According to MACE-MPA-0 (machine-learned potential), CsCl-type ruthenium aluminide (under biaxial strain of +1% in the (001) plane) (remark: without LO-TO splitting) has a highest-frequency Γ mode without LO–TO splitting of 278 cm⁻¹. At the DFT (PBEsol) level, the Au-Pd-Ag compound Au2PdAg [F-43m] (remark: without LO-TO splitting) shows a highest-frequency Γ mode without LO–TO splitting of 172 cm⁻¹. According to DFT (PBEsol), WC [Fm-3m] (remark: without LO-TO splitting) has a highest-frequency Γ mode without LO–TO splitting of 422 cm⁻¹. At the PET-OMAD-S (machine-learned potential) level, CuO (cupric oxide) [P42/mmc] (remark: without LO-TO splitting) shows a highest-frequency Γ mode without LO–TO splitting of 529 cm⁻¹. In experiments on CuO (monoclinic tenorite, C2/c), the highest zone-centre phonon is 633.5 cm⁻¹ (powder, in situ Raman).